Computed values

At the r²SCAN+rVV10 level, BeZnAsI (Pna2₁) shows an atomic volume of 24.0 Å^3/atom. At the r²SCAN+D4 level, ThPaSe₄ (P2/m) (no spin) shows an atomic volume of 32.4 Å^3/atom. According to r2SCAN, cubic SrSnO₃ has an atomic volume of 13.4 Å^3/atom. When SrSnO3 (Pnma) is measured, the volume is 13.13 Å³/atom (diffraction). According to r²SCAN+U, alpha-CoSO₄ has an atomic volume of 11.2 Å^3/atom. In the lab, CoSO4 (Pnma) shows a volume of 11.45 Å³/atom (diffraction). According to r2SCAN, PrAlO₃ (P2₁/c) (no spin) has an atomic volume of 13.5 Å^3/atom. As measured, PrAlO3 (R-3c) has a volume of 10.78 Å³/atom (diffraction). At the r2SCAN level, LiCe2Os3 (C2/m) shows an atomic volume of 18.1 Å^3/atom. According to r2SCAN, Y₂Al₂C₃ (R3̄m) has an atomic volume of 13.9 Å^3/atom. At the r2SCAN level, Nb7Pd14PtAu5 (Cm) shows an atomic volume of 15.9 Å^3/atom. According to r2SCAN, W₆Al₄Ge₃Si₄ (I4/mmm) has an atomic volume of 14.5 Å^3/atom. At the r2SCAN level, GdAg₂₄AlRh₆F₄₈ (P1̄) shows an atomic volume of 13.9 Å^3/atom. According to r2SCAN, BeCoAlO₄ (Pnma) has an atomic volume of 8.1 Å^3/atom. At the r2SCAN level, Sr₄La₁₂Ni₁₆Sn₂₉Sb₃ (Cmm2) shows an atomic volume of 23.8 Å^3/atom. According to vdW-DF3-opt2, BiSe (I4/mmm) has an atomic volume of 30.1 Å^3/atom. When BiSe (Fm-3m) is measured, the volume is 26.87 Å³/atom (diffraction). At the PBEsol level, WMo (Cmme) shows an atomic volume of 15.5 Å^3/atom. According to r2SCAN, Tb₂Co₇B₃ (P6/mmm) has an atomic volume of 11.5 Å^3/atom. At the r²SCAN+rVV10 level, Li3SiTe3 (C2/m) shows an atomic volume of 25.9 Å^3/atom.